Calculated properties

Compound	Symmetry	Case	Functional	Remark	Result	observed
Mg2RuH6	Fm-3m	-	DFT-PBE	-	formation energy -0.33 eV per atom	-
Ni3S4	Fd-3m	-	DFT (r2SCAN)	-	formation energy -0.48 eV per atom	formation enthalpy = -301.2 kJ/mol (298 K)
Cs3CuSe2	R-3c	-	DFT-PBE	-	volume 44.6 Å^3/atom	-
Sr2SiB2O7	P-42_1m	-	hybrid DFT (HSE06)	-	formation energy -2.88 eV per atom	-
CsNaAs2O6	C2	-	DD-r2SCANH with spin-orbit coupling	-	calculated electronic band gap 8.17 eV	-
CrTiV2O6	R3	-	r2SCAN+rVV10	-	formation energy -2.81 eV per atom	-
K3PdP2I	P2_1/m	-	r2SCAN+rVV10	-	D_calc 3.25 g/cm³; energy relative to the most stable decomposition products 37 meV per atom; atomisation energy per atom 3.14 eV per atom	-
Ba2NiMn2O5	I-4m2	-	DFT (r2SCAN)	-	volume 15.1 Å^3/atom	-
LiCl	Pa-3	-	r2SCAN0	-	magnetic moment 0.00 Bohr magnetons per atom	-
G-phase Zr6Co16Ge7	-	-	DFT (r2SCAN)	-	maximum local magnetic moment 1.37 μ_B; magnetisation μ0M 0.00 T; absolute spin polarisation at the Fermi level 0.0 %; E(lowest non-FM order) − E(FM) -43 meV per magnetic atom	-
TiVF6	P312	element: V	r2SCAN+U+V (U and V by linear response)	-	largest atomic magnetic moment from r²SCAN+U+V 2.28 μ_B	-
CuAlP2Se6	R3	-	r2SCAN+rVV10	-	volume 23.1 Å^3/atom	-
Cs2CdGeBr6	P4mm	-	DFT (r2SCAN)	-	calculated electronic band gap 1.21 eV	-
La2O2(TeO3)	P-1	-	DFT-PBE	-	formation energy -2.61 eV per atom	-
RbZn4InSb4	I4	-	DFT (r2SCAN)	-	D_calc 5.94 g/cm³; energy relative to the most stable decomposition products 95 meV per atom; atomisation energy per atom 2.06 eV per atom; total DOS at the Fermi energy 0.55 per eV per atom	-
Ag2RuNbO6	R3	-	DFT (r2SCAN)	-	volume 13.1 Å^3/atom	-
BaMo3O3N2	P-4m2	-	DFT (r2SCAN)	-	formation energy -1.66 eV per atom	-
Zr4Ru4Rh3As6	I4/mmm	-	DFT-PBE	-	magnetic moment 0.00 Bohr magnetons per atom	-
RaO	P63/mmc	-	DFT (r2SCAN)	-	magnetic moment 0.00 Bohr magnetons per atom	-
Cd2P3I	C2/c	-	r2SCAN+D4	-	calculated electronic band gap 1.42 eV	band gap = 1.74 eV (powder)
CuMnF4	P21/c	-	DFT (r2SCAN)	-	calculated direct band gap 0.46 eV	-
Ca7Bi2O10	P2	no spin	DFT (r2SCAN)	-	volume 15.0 Å^3/atom	-
Cs2RbCeI6	I4/m	-	r2SCAN+U	the magnetic order is undecided	maximum local magnetic moment 1.03 μ_B; magnetisation μ0M 0.02 T; E(lowest non-FM order) − E(FM) 0.0 meV per magnetic atom	-
KAl2H7	P-1	-	DFT (r2SCAN)	-	volume 11.2 Å^3/atom	-
Sr2RhOsO6	I4/m	-	DFT (r2SCAN)	-	D_calc 7.64 g/cm³; energy relative to the most stable decomposition products 8 meV per atom; atomisation energy per atom 5.39 eV per atom	-
CsMn3CuAs3	Pmm2	-	DFT (r2SCAN)	-	D_calc 5.34 g/cm³; atomisation energy per atom 3.33 eV per atom; total DOS at the Fermi energy 0.282 per eV per atom	-
LuNi2B2	I4/mmm	no spin	DFT (r2SCAN)	-	calculated electronic band gap 0.00 eV	-
Hf5GeC4	P6_3/mmc	-	DFT-PBE	-	magnetic moment 0.00 Bohr magnetons per atom	-
TaNS	P6_3mc	-	r2SCAN+rVV10	-	volume 16.1 Å^3/atom	-
BaZn2(PO4)2	P321	no spin	DFT (r2SCAN)	-	calculated direct band gap 4.94 eV	-
LaZnBiO	P4/nmm	-	DFT-PBE	-	calculated electronic band gap 0.00 eV	-
PbCoO(PO4)	C2/c	-	r2SCAN+U	-	maximum local magnetic moment 2.82 μ_B; magnetisation μ0M 0.00 T; E(lowest non-FM order) − E(FM) -197 meV per magnetic atom	-